CuGaSSe [Cc] | PET-MAD-S 1.6 (machine-learned potential) | volume 20.2 Å³ per atom
Sr2OCl2 [Cmmm] | LAK | electron effective mass 0.60 electron masses
wurtzite HgTe, under biaxial strain of +1.5% in the (11-20) plane, other dimensions fixed | DFT (LDA) | energy relative to the unstrained cell 4.660 meV/atom | mean in-plane stress, positive in tension 1.459 GPa
NbWCN [Pmm2] | PET-OMAD-S (machine-learned potential) | volume 10.6 Å³ per atom
NbNi9Al2 [P4/mmm], ε = +1.5% along [100], all other strain components zero | optB88-vdW (remark: doubtful) | density of states within about 0.4 eV of the Fermi level 0.543 states/eV per atom
Sr2CrReO6 [Fm-3m], +0.5% biaxial strain in the (001) plane | DFT-PBE (remark: doubtful) | magnetic moment 0.10 μB per atom; vs measured: Sr2CrReO6 (Fm-3m): saturation moment per atom 0.129 μB (film, magnetometry)
InBN2 [P3m1] | DFT-PBEsol (remark: doubtful) | static dielectric constant 24.4
InScO3 [R3m] | DFT-PBEsol | bulk modulus 165 GPa
W2Mo2S3Se5 [P3m1], under biaxial strain of -0.8% in the (0001) plane | PBE+D3(BJ) | energy relative to the unstrained cell 1.898 meV/atom | mean in-plane stress, positive in tension -1.984 GPa
ReSSe [P-6m2] | PBE+D3(BJ) | volume 17.8 Å³ per atom
Fe2PtMn9 [P4/mmm] | MACE-MPA-0 (machine-learned potential) | shear modulus (Hill average) 83.17 GPa | Young's modulus (Hill average) 204.4 GPa | elastic constant C11 204.0 GPa | elastic constant C12 59.72 GPa | elastic constant C13 108.2 GPa | elastic constant C33 170.3 GPa
LaCrTeO6 [P-31m] | MACE-MPA-0 (machine-learned potential) | bulk modulus 72 GPa
ordered Ge0.25Si0.75O2 [C2], ε_[001] = -3%, uniaxial | DFT-PBEsol | longest distance from O to its first shell of neighbours 1.744 Å | mean transverse strain -0.128 %
NiCu [Pm-3m] | DFT-PBE | volume 11.4 Å³ per atom
Mn6CuAlC2 [P4/mmm] | DFT-PBEsol | bulk modulus 201 GPa
LiLaPbP2 [Pmmm], ε_[100] = +1.5%, uniaxial | DFT-PBE | lattice constant a 4.141 Å | lattice constant b 4.152 Å | lattice constant c 6.513 Å | density 6.152 g/cm³ | mean distance to the nearest neighbour 2.709 Å | shortest distance from La to its first shell of neighbours 3.144 Å
Cs2AgBiBr6 [P4/mmm], ε_[100] = +1.5%, uniaxial | HSE03 | calculated band gap 0.00 eV; vs measured: unstrained Cs2AgBiBr6 (cubic double perovskite, Fm-3m): band gap 2.22 eV (powder, UV-Vis absorption)
ZrSi5C3Ge3 [Pm], at 8 GPa | DFT-PBEsol | volume 14.4 Å³ per atom
Sc2PbSnO6 [R-3] | DFT (LDA) | formation energy -2.63 eV per atom
MgZnSe2 [R3m] | DFT-PBEsol | elastic constant C13 35.64 GPa | elastic constant C33 96.36 GPa | elastic constant C44 15.98 GPa
β′-AgZn, ε_[111] = +1%, uniaxial | PET-OMat-S (machine-learned potential) | volume 16.2 Å³ per atom; vs measured: unstrained AgZn (Pm-3m): volume 15.72 Å³/atom (diffraction)
Ir4Ni4Ge3Si5 [Pm] | DFT-r2SCAN | density of states within about 0.4 eV of the Fermi level 0.300 states/eV per atom
ordered CdS0.2Te0.8 [R3m] | DFT (LDA) | volume 31.2 Å³ per atom
GeSi2N4 [Pm], under biaxial strain of -1.6% in the (100) plane | HSE06@PBE | calculated smallest direct gap 5.073 eV
Sc3Y2N5 [I4/mmm] | PET-OMAD-S (machine-learned potential) | volume 12.5 Å³ per atom
VPt2Si3 [Pmc21], +1% biaxial strain in the (001) plane | DFT-r2SCAN | lattice constant a 3.509 Å | lattice constant b 9.187 Å | lattice constant c 5.394 Å | density 10.03 g/cm³ | mean distance to the nearest neighbour 2.437 Å | shortest distance from Si to its first shell of neighbours 2.385 Å
Sr2MgWO6 [I4/m], -2% biaxial strain in the (001) plane | DFT-r2SCAN (remark: doubtful) | hole mass (harmonic mean over directions) 5.503 m_e
RhCo3 [Pm-3m] | PET-OMat-S (machine-learned potential) | elastic Debye temperature 428.9 K
RuFe2Ni [P4/mmm] | DFT-PBEsol | formation energy 0.16 eV per atom
ordered Mg0.75Zn0.25F2 [C2/m] | DFT-PBEsol | lattice constant a 9.308 Å | lattice constant b 6.160 Å | lattice constant c 4.657 Å | density 3.610 g/cm³ | mean distance to the nearest neighbour 1.994 Å | β of the conventional cell 90.16 °
cubic antiperovskite Ca3NBi | DFT (LDA) | bulk modulus 65 GPa
PdNiGeSi [Pm], ε_[100] = +1.6%, uniaxial | DFT-r2SCAN | volume 14.0 Å³ per atom